First-principles data

| crystal | space group | system | functional | result | measured |
|---|---|---|---|---|---|
| TlCdO2Cl | C2/m | - | a fit to the RPA's screening (on r2SCAN's bands) | inverse range of the screening 1.30 Å⁻¹ | - |
| rock-salt CoO | - | - | PBE+U | calculated least direct gap 2.59 eV | - |
| NaCuF6 | R-3 | - | r²SCAN | formation energy -1.55 eV per atom | - |
| Y2Mg6S9 | P-31m | - | GGA-PBE | formation energy -1.62 eV per atom | - |
| Co9P | C2/m | - | r²SCAN | magnetic moment 1.54 μB per atom | - |
| NbMo3Co3 | P-6m2 | - | GGA-PBEsol | volume 13.2 Å³ per atom | - |
| Pr2ZnO4 | C2/m | - | r²SCAN | formation energy -2.94 eV per atom | - |
| PbHfS3 | Pnma | - | r2SCAN+rVV10 | volume 23.5 Å³ per atom | volume 23.40 Å³/atom (diffraction) |
| CuTaF8 | C2/m | nonmagnetic calculation | r²SCAN | formation energy -2.62 eV per atom | - |
| ordered Ba0.5Sr0.5O | P63/mmc | - | r²SCAN | volume 18.8 Å³ per atom | - |
| Mo3ReSi8 | P4/mmm | - | r²SCAN | magnetic moment 0.00 μB per atom | - |
| KURuO6 | F-43m | - | r²SCAN | formation energy -2.20 eV per atom | - |